First-principles data

Hf3Zn3O (space group No. 227) by r2SCAN+rVV10 → shear modulus 91 GPa, Young's modulus 226 GPa
Mg3PuN4 (space group No. 13) by r²SCAN → shear modulus 79 GPa, Young's modulus 202 GPa
TlC4N4H2 (space group No. 15) by r²SCAN → shear modulus 5 GPa, Young's modulus 13 GPa
PdAu (space group No. 166) by r2SCAN+rVV10 → shear modulus 48 GPa, Young's modulus 131 GPa
Pr2NiIr (space group No. 11) by r²SCAN → shear modulus 25 GPa, Young's modulus 67 GPa
ThCu2Ga3 (space group P6/mmm) by r²SCAN → shear modulus 53 GPa, Young's modulus 138 GPa
CaNbPd6 (space group No. 123) by r²SCAN → shear modulus 70 GPa, Young's modulus 180 GPa
Bi3AsTe6 (space group No. 160) by r²SCAN → shear modulus 14 GPa, Young's modulus 34 GPa
LiRh2Ge (space group No. 225) by r²SCAN → shear modulus 101 GPa, Young's modulus 257 GPa
BaYCuSe3 (space group No. 63) by r²SCAN → shear modulus 26 GPa, Young's modulus 66 GPa
AsSe2 (space group No. 5) by r2SCAN+rVV10 → shear modulus 9 GPa, Young's modulus 24 GPa
La3GaOS5 (space group No. 62) by r²SCAN → shear modulus 41 GPa, Young's modulus 105 GPa
Mg24Zn4Ni3GeO32 (space group No. 139) by r2SCAN+U → shear modulus 117 GPa, Young's modulus 285 GPa
Ce2NiAl4Ge2 (space group No. 139) by r²SCAN → shear modulus 64 GPa, Young's modulus 153 GPa
Cs6Mn3Cl14 (space group No. 143) by r2SCAN+U+rVV10 → shear modulus 3 GPa, Young's modulus 9 GPa
Mg16GaAl12 (space group I-43m) by r²SCAN → shear modulus 31 GPa, Young's modulus 78 GPa
VCr2AlB4 (space group Pmmm) by r²SCAN → shear modulus 201 GPa, Young's modulus 457 GPa
Ir2ZnSi (space group P4/mmm) by r²SCAN → shear modulus 97 GPa, Young's modulus 257 GPa
LaCr2B6 (space group No. 71) by r²SCAN → shear modulus 188 GPa, Young's modulus 427 GPa
Cu4Hg8Ga3RhS16 (space group No. 82) by r²SCAN → shear modulus 22 GPa, Young's modulus 59 GPa
Zr2Sb2H (space group No. 115) by r2SCAN+rVV10 → shear modulus 60 GPa, Young's modulus 145 GPa
CaIn2F8 (space group No. 12) by r2SCAN+rVV10 → shear modulus 26 GPa, Young's modulus 69 GPa
HfPt8 (space group No. 139) by r²SCAN → shear modulus 87 GPa, Young's modulus 234 GPa
Ba2B2O5 (space group P21/c) by r²SCAN → shear modulus 21 GPa, Young's modulus 58 GPa
Sr2GdMoO6 (space group No. 14) by r2SCAN+U → shear modulus 66 GPa, Young's modulus 171 GPa
SbAs3Se6 (space group No. 4) by r2SCAN+rVV10 → shear modulus 13 GPa, Young's modulus 33 GPa
MgCd2Te2S (space group No. 44) by r2SCAN+rVV10 → shear modulus 15 GPa, Young's modulus 40 GPa
corundum-type Ga2O3 by PBEsol → shear modulus 96 GPa, Young's modulus 251 GPa; vs experiment: Ga2O3 (R-3c): Young's modulus = 283.4 GPa (film, (0001) face, nanoindentation); Ga2O3 (β, C2/m): shear modulus = 88 GPa (single crystal)
WMn3Ni12 (space group No. 123) by r²SCAN → shear modulus 104 GPa, Young's modulus 267 GPa
Pt2Cd (space group No. 141) by r²SCAN → shear modulus 57 GPa, Young's modulus 155 GPa
NiMn3O8 (space group R-3m) by r2SCAN+U+rVV10 → shear modulus 53 GPa, Young's modulus 131 GPa
KCuZrS3 (space group No. 63) by r2SCAN+rVV10 → shear modulus 31 GPa, Young's modulus 76 GPa